Calculated properties

RbSrMnBr5 (space group C2/c) / HSE06 / computed VBM–CBM gap: 4.96 eV
rhombohedral Rb₄NpPu₃Te₈ (space group R3̄m, rhombohedral) / HSE06 / computed VBM–CBM gap: 1.81 eV
tetragonal HfCo₂B₂ (space group I4/mmm, tetragonal) / r²SCAN / computed VBM–CBM gap: 0.00 eV
orthorhombic CsRb₂Ba₂Br₇ (space group Imm2, orthorhombic) / HSE06 / computed VBM–CBM gap: 5.32 eV
CsCl-type CsI / HSE06 / computed VBM–CBM gap: 4.96 eV [expt.: band gap 6.2 eV]
monoclinic Th₂PaPuSe₄ (space group P2/m, monoclinic) / HSE06 / computed VBM–CBM gap: 0.00 eV
monoclinic Ba₂CaLaTe₄ (space group P2/m, monoclinic) / r2SCAN+rVV10 / computed VBM–CBM gap: 0.00 eV
Cu2InS3 (space group Fdd2) / HSE06 / computed VBM–CBM gap: 0.00 eV
orthorhombic Fe₂Ni₅Ga (space group Fmmm, orthorhombic) / r²SCAN / computed VBM–CBM gap: 0.00 eV
monoclinic CuCoMnSe₃ (space group P2₁/m, monoclinic) / HSE06 / computed VBM–CBM gap: 0.00 eV
tetragonal Ga₂SbTe₄ (space group P4/nnc, tetragonal) / HSE06 / computed VBM–CBM gap: 1.29 eV
monoclinic SrP₂ (space group P2₁/c, monoclinic) / GW (G0W0 from r2SCAN) / computed VBM–CBM gap: 1.73 eV [expt.: band gap 1.3 eV (UV-vis spectroscopy)]